Simulation summary

[r2SCAN] NaBaAgHfS₄ (I4̄): calculated bandgap energy = 2.3 eV
[r2SCAN] TiWRu₃Co₃ (P4̄m2), +2% biaxial (100) strain at constant perpendicular cell length: average nearest-neighbour interatomic distance = 2.596 Å, smallest first-neighbour distance of titanium = 2.650 Å, distance from titanium to the furthest atom in its first coordination sphere = 2.748 Å
[HSE06] ZrNiGe₄ (P4/mmm), ε_biax = +2% in the (001) plane: calculated bandgap energy = 0.0 eV
[TASK] MgCd₂Te₃ (C2): electron effective mass m* = 0.14 m₀
[Stillinger-Weber (force field)] ordered HgSe₀.₈Te₀.₂ (R3m), ε_biax = -3% in the (0001) plane: E_strain = 12.76 meV/atom, direction-averaged in-plane stress σip (positive for tension) = -2.366 GPa
[GAM] KTcCl₆ (R3̄m): density of states within about 0.2 eV of the Fermi energy = 1.411 states/eV per atom
[r2SCAN] Hf₈Ru₃Zn (P4/mmm): density of states within about 0.4 eV of the Fermi energy = 0.799 states/eV per atom, GH = 76.31 GPa, E_VRH = 194.8 GPa, stiffness matrix element C11 = 277.7 GPa, stiffness matrix element C12 = 79.07 GPa, stiffness matrix element C13 = 99.16 GPa
[HSE06] BaF2 (P4/nmm), -1% uniaxial strain along [110]: calculated minimum direct band gap = 8.475 eV, E_strain = 0.200 meV/atom, axial stress under uniaxial loading (tensile positive) = -0.356 GPa [measured: unstrained BaF2 (Fm-3m): smallest direct gap = 11.0 eV (far-UV reflectance)]
[TASK] Na₂LiSbSe₄ (I4̄): harmonic mean of the directional hole effective masses = 2.720 m₀, median photon energy of the optical transitions = 6.246 eV
[PBEsol] WAl3 (I4/mmm): lowest optical phonon frequency at Γ (imaginary shown as negative) = 187.3 1/cm
[PET-OMat-S (machine-learned potential)] cubic lithium sulfide: mean atomic volume = 15 A^3/atom [measured: volume = 15.62 Å³/atom (diffraction)]
[rev-vdW-DF2] MgAgZn₂S₄ (Ama2): density of states within about 0.4 eV of the Fermi energy = 0.395 states/eV per atom
[PET-OMAD-S (machine-learned potential)] MgPb2Sn2Te5 (R3m): mean atomic volume = 31 A^3/atom
[r2SCAN+D3(BJ)] NbPt₄Se₈Te₂ (P3m1), at a pressure of 2 GPa: ΔV/V = -5.307 %
[HSEsol] Co₅Ni₃Pt₂ (Amm2), strained +4.5% in shear between [010] and [001]: calculated bandgap energy = 0.0 eV
[B3LYP] ordered MgAs₀.₅P₃.₅ (P1): calculated bandgap energy = 1.7 eV
[r2SCAN] ZrCu4Ga (F-43m): E_form = -0.2 eV/atom
[HSE06] plutonium hexaboride (P4/mmm): mean atomic volume = 10 A^3/atom [measured: PuB6 (Pm-3m): volume = 10.14 Å³/atom (diffraction)]
[PET-MAD-S 1.6 (machine-learned potential)] MgCd₂Hg₂Te₅ (I4̄m2), uniaxial [001] strain of +1%: mean atomic volume = 35 A^3/atom
[r2SCAN] MgLuCu2 (P4/mmm): density of states within about 0.2 eV of the Fermi energy = 0.458 states/eV per atom, average Fermi velocity = 6.739 10⁵ m/s, ΔE (vs. Fm3̄m phase) = 40.17 meV/atom
[PBEsol] CoPdPt₆Ni₆ (Cm): mean atomic volume = 13 A^3/atom
[PET-MAD-S 1.6 (machine-learned potential)] Ru₄PdGa₅ (P4/mmm): lowest optical phonon frequency at Γ (imaginary shown as negative) = 56.60 1/cm
[HSE06] Pt₂Pd₃Si₄ (P3m1), at a pressure of 10 GPa: density of states within about 0.2 eV of the Fermi energy = 0.241 states/eV per atom
[MACE-MPA-0 (machine-learned potential)] Pt6FeIr (P-3m1): bulk modulus K = 244 GPa